Al2MgN4Si (space group #31); the RPA on the volume (on r²SCAN's orbitals); equilibrium volume V0 within the random phase approximation (RPA): 10.61 Å^3/atom
NbFeB (space group Cmcm); the RPA on the volume (on r²SCAN's orbitals); equilibrium volume V0 within the random phase approximation (RPA): 11.61 Å^3/atom [experiment: NbFeB (P-62m): volume = 11.22 Å³/atom (diffraction)]
AuLaO2 (space group #194); the RPA on the volume (on r²SCAN's orbitals); equilibrium volume V0 within the random phase approximation (RPA): 19.36 Å^3/atom
scheelite-type BaO4W; the RPA on the volume (on r²SCAN's orbitals); equilibrium volume V0 within the random phase approximation (RPA): 16.75 Å^3/atom
Li3TmNi8 (space group R3m); the RPA on the volume (on r²SCAN's orbitals); equilibrium volume V0 within the random phase approximation (RPA): 13.13 Å^3/atom
Cl4Li2Sr (space group #122); the RPA on the volume (on r²SCAN's orbitals); equilibrium volume V0 within the random phase approximation (RPA): 22.62 Å^3/atom
CaN4Th3 (space group #221); the RPA on the volume (on r²SCAN's orbitals); equilibrium volume V0 within the random phase approximation (RPA): 16.79 Å^3/atom
LaN4Th3 (space group #65); the RPA on the volume (on r²SCAN's orbitals); equilibrium volume V0 within the random phase approximation (RPA): 17.45 Å^3/atom
AlHO2 (space group #36); the RPA on the volume (on r²SCAN's orbitals); equilibrium volume V0 within the random phase approximation (RPA): 8.24 Å^3/atom [experiment: volume = 8.16 Å³/atom (diffraction)]
B6Rb (space group #221); the RPA on the volume (on r²SCAN's orbitals); equilibrium volume V0 within the random phase approximation (RPA): 11.03 Å^3/atom
Na4O4Rh (space group #87); the RPA on the volume (on r²SCAN's orbitals); equilibrium volume V0 within the random phase approximation (RPA): 13.34 Å^3/atom
AlBaInTe4 (space group #23); the RPA on the volume (on r²SCAN's orbitals); equilibrium volume V0 within the random phase approximation (RPA): 36.09 Å^3/atom
HfTaB2 (space group Amm2); the RPA on the volume (on r²SCAN's orbitals); equilibrium volume V0 within the random phase approximation (RPA): 11.92 Å^3/atom
ordered Rb0.5Li0.5Br (space group #63); the RPA on the volume (on r²SCAN's orbitals); equilibrium volume V0 within the random phase approximation (RPA): 30.35 Å^3/atom [experiment: volume = 31.56 Å³/atom (diffraction)]
MnTh2N3 (space group Immm); the RPA on the volume (on r²SCAN's orbitals); equilibrium volume V0 within the random phase approximation (RPA): 14.28 Å^3/atom
Al4C4Th (space group #87); the RPA on the volume (on r²SCAN's orbitals); equilibrium volume V0 within the random phase approximation (RPA): 12.61 Å^3/atom